Simulation summary

With PBEsol, we obtain for lithium arsenide (P6/mmm, hexagonal) a V/N of 21.3 Å^3/atom. Experimentally, Li3As (P63/mmc) has a volume of 16.27 Å³/atom (diffraction). Calculations on HZO (Pmmn, orthorhombic) (under 4.5 GPa) with HSE06@PBE yield a calculated energy gap of 6.23 eV. With PBE, we obtain for W2Mg3 (Fmmm, orthorhombic) a crystallographic density D_x of 8.221 g/cm3, an average nearest-neighbor distance of 2.766 Å, a lattice parameter along the a axis of 3.462 Å, a b lattice parameter of 4.314 Å, a c-axis length of 23.84 Å and a mean Mg-site bond distance (CN = 14) of 3.068 Å. With SevenNet-l3i5 (machine-learned potential), we obtain for zinc-blende GaP (F-43m) a V/N of 20.9 Å^3/atom. Experimentally, it has a volume of 20.24 Å³/atom (diffraction). Calculations on sodium magnesium fluoride (Pnma, orthorhombic) with PBEsol0 yield a calculated direct gap E_g,dir of 10.02 eV. Calculations on GeTiO4 (Cmmm, orthorhombic) with PBEsol yield a ΔH_f of -2.42 eV atom⁻¹. With PBEsol, we obtain for LiAuCuTl (F-43m) (on the lattice of LiAuCuAl) an electronic DOS in a window of about ±0.2 eV centered on the Fermi energy of 0.231 states/eV per atom and a ⟨v_F⟩ of 13.08 10⁵ m/s. Calculations on KCrSe2 (R3m) (on the lattice of KTiSe2) with PBE yield a total magnetic moment per atom of 0.75 μB per atom. Measurements on unstrained KCrSe2 (R-3m) find a saturation moment per atom of 0.6825 μB (in a saturating field, 2 K, vibrating-sample magnetometry). With PBEsol, we obtain for ZrNi (P4/nmm, tetragonal) (under 7.5 GPa) an electronic DOS in a window of about ±0.2 eV centered on the Fermi energy of 0.982 states/eV per atom and a ⟨v_F⟩ of 3.055 10⁵ m/s. With PBE+D3, we obtain for Zn2PCl (P3m1, trigonal) (under biaxial strain of +3% in the (0001) plane) an E_strain of 15.26 meV per atom and an average in-plane stress (tensile positive) of 3.568 GPa. With SCAN, we obtain for Sr2ZrSnO6 (Pmm2, orthorhombic) a calculated energy gap of 3.31 eV. With PBE+U, we obtain for GdY4Zn5 (P4/mmm, tetragonal) a ΔH_f of -0.36 eV atom⁻¹. With PBEsol, we obtain for SnSi6Ge7 (R3, rhombohedral) (under biaxial strain of -1.6% in the (0001) plane) a calculated direct gap E_g,dir of 1.313 eV. With HSE06, we obtain for Y2NClI2 (P-4m2) a calculated direct gap E_g,dir of 1.458 eV. With LDA, we obtain for Zr4SSe6Te (P3m1, trigonal) (under biaxial strain of -0.5% in the (0001) plane) an electronic DOS in a window of about ±0.4 eV centered on the Fermi energy of 0.188 states/eV per atom. Calculations on RbBiO3 (Pm-3m, cubic) with PBEsol yield a V/N of 15.5 Å^3/atom.